Calculated properties

Formula  Symmetry  Case  observed  Functional  Result
TlInS2  C2/c  -  band gap = 2.23 eV (monoclinic layered, 300 K, optical measurements)  HSE06  calculated electronic band gap 2.1 eV
tetragonal SbOBr  P4/nmm, No. 129  -  -  vdW-DF3-opt2  magnetic moment per atom 0.0 μB per atom
orthorhombic NbVO5  Pmn21, No. 31  -  -  r²SCAN  ε∞ 5.10
rhombohedral CaThAs2  R-3m, No. 166  -  -  HSE06 with spin-orbit coupling  minimum direct gap minus fundamental gap from HSE06 with spin-orbit coupling 0.54 eV; spin–orbit lowering of the HSE06 gap Eg 0.13 eV
1T-RhTe2  P-3m1, No. 164  -  density = 8.26 g/cm³ (X-ray density)  r²SCAN  density 8.02 g/cm^3; signed distance to the hull of all other phases (positive above) 35 meV atom⁻¹; cohesion energy 3.76 eV/atom; total DOS at the Fermi energy 0.55 per eV per atom
rhombohedral LiPaN2  R-3m, No. 166  -  -  optB86b-vdW  magnetic moment per atom 0.0 μB per atom
cubic Ba3PCl3  Pm-3m, No. 221  -  -  DD-RSH-CAM with spin-orbit coupling  calculated DD-RSH-CAM minimum direct gap minus fundamental gap 0.00 eV
trigonal KPd2Se3  P-3m1, No. 164  -  -  r²SCAN with independent particles and HSE06's gap  theoretical maximum solar cell efficiency for a film 50 nm thick 23.5 %
rhombohedral Cu3PoS3Cl  R3m, No. 160  -  -  HSE06  calculated electronic band gap 1.7 eV
rhombohedral Li2Sr2As2Te  R-3m, No. 166  gap: own, wavelength: 589, thickness: 500  -  PBE with independent particles and PBE's gap  IPA optical dielectric constant 9.75
α-ZrNBr  -  -  volume = 21.37 Å³/atom (diffraction)  r²SCAN+D4  volume per atom 22 Å³ per atom
K4O(O2)  I4/mcm  -  -  r²SCAN  density 2.40 g/cm^3; signed distance to the hull of all other phases (positive above) 21 meV atom⁻¹; cohesion energy 2.86 eV/atom
Th3IrZn3Ga2  P-62m  -  -  PBEsol  line resistivity at 8 nm linewidth and 300 K (square cross-section) 102.8 μΩ cm
CuCoO2  P63/mmc  -  -  r²SCAN  magnetic moment per atom 0.0 μB per atom
orthorhombic CaAu  Pnma, No. 62  -  -  r²SCAN  energy width of the hyperbolic regime 0.00 eV; chroma 17; CIELAB lightness 77; colour coordinate a* 8; b* component in CIE L*a*b* color space 15; lowest plasma energy Ep over electric-field directions 3.47 eV
BaMn2BiSb  Cmcm  -  -  HSE06  calculated electronic band gap 0.8 eV
cubic Ir2FeGa  Fm-3m, No. 225  -  -  r²SCAN  magnetic moment per atom 1.1 μB per atom
hexagonal Y2Ga2AlSi  P-6m2, No. 187  -  -  r²SCAN  E_form -0.7 eV/atom
orthorhombic Li2ZnGeO4  Pmn21, No. 31  temperature: 300  -  Boltzmann equation in PET-MAD, on a structure that the potential relaxed and DFT didn't  average phonon thermal conductivity at 300 K from Boltzmann transport with an ML potential 16.80 W/(m·K); maximum directional lattice thermal conductivity κ_lat at T = 300 K (BTE with MLIP force constants) 22.31 W/(m·K); κL along the lowest-κ direction at 300 K (MLIP, BTE) 11.05 W/(m·K); ratio of κL along the most conductive direction to that along the least conductive at 300 K (Boltzmann transport, ML interatomic potential) 2.02; average isotopically pure lattice thermal conductivity at 300 K (BTE, machine-learning potential) 17.80 W/(m·K); average phonon broadening relative to mode frequency at 300 K from the BTE with a machine-learning force field 0.9 %
tetragonal ScNb2B2  P4/mbm, No. 127  -  -  r²SCAN  volume per atom 13 Å³ per atom
LuAu2  I4/mmm  -  -  linear response in PBEsol  total EPC strength 0.17
monoclinic NbOCl2  C2, No. 5  gap: HSE06, wavelength: 420, thickness: 500  -  r²SCAN+rVV10 with independent particles and HSE06's gap, at long wavelengths  independent-particle refractive index in the long-wavelength limit 2.27; static birefringence Δn (IPA) 0.483
Ba2BiI  R-3m  temperature: 600, bands: hse06, doping: 20  -  Boltzmann transport with scattering in proportion to the density of states (r²SCAN's bands fitted to HSE06's, with spin-orbit coupling)  thermopower at 600 K for electron doping of 10²⁰ cm⁻³ in the DOS scattering model -147 uV/K; Seebeck coefficient α at 600 K for 10²⁰ cm⁻³ hole doping with relaxation time τ ∝ 1/DOS 76 uV/K
NaLaMgWO6  P21  -  NaLaMgWO6 (C2/m): volume = 12.05 Å³/atom (diffraction)  r²SCAN  volume per atom 12 Å³ per atom